MoCoGaC [P$\bar{3}$m1] | HISS | calculated band gap: 0.00 eV
HfW$_2$O$_8$ [P$\bar{3}$m1], +1% isotropic strain within the (0001) plane | rev-vdW-DF2 | energy relative to the unstrained cell: 1.360 meV/atom | mean in-plane stress, positive in tension: 1.079 GPa
TaCo2B [P21/c] | r2SCAN meta-GGA | lattice constant a: 4.564 Å | lattice constant b: 6.321 Å | lattice constant c: 6.221 Å | density: 12.22 g/cm³ | mean distance to the nearest neighbour: 2.160 Å | β of the conventional cell: 110.3 °
Al$_3$B$_2$As$_4$Sb [Cm] | DFT (PBEsol) | volume: 19.9 Å³/atom
C$_2$H$_2$N$_4$O$_{12}$ [P2$_1$/c], +1.2% isotropic strain within the (010) plane | r²SCAN+D3(BJ) | volume: 11.4 Å³/atom [expt.: unstrained C2H2N4O12 (P21/c): volume = 11.43 Å³/atom (173 K, diffraction)]
CuO [Cmce] | SCAN | calculated band gap: 0.00 eV
Os$_4$IrCoSi$_2$ [P$\bar{4}$m2] | r2SCAN meta-GGA | formation energy: 0.06 eV/atom
Hf$_2$Zr$_2$RuRh$_3$ [Pm], Amm2-ordered, unlike-pair fraction 40% | vdW-DF3-opt2 | density of states within about 0.4 eV of the Fermi level: 0.487 states/eV per atom
RhCu$_5$ [R32] | DFT (PBEsol) | formation energy: 0.04 eV/atom
CdGa$_2$SiAs$_4$ [I$\bar{4}$2m] | DFT (PBEsol) | lowest optical phonon at the zone centre (negative if imaginary): 56.70 cm⁻¹
CeIrAl4Ga2 [P4/mmm], on the lattice of CeIrAl4Si2 | DFT (PBEsol) (remark: doubtful: the average over energy may be far from the value at the Fermi level itself, and can even change the other way) | density of states within about 0.2 eV of the Fermi level: 0.776 states/eV per atom
Ga7AlTe2Se6 [P3m1], +2% uniaxial strain along [1-100], other dimensions held | HSE06+D3(BJ) | calculated band gap: 1.41 eV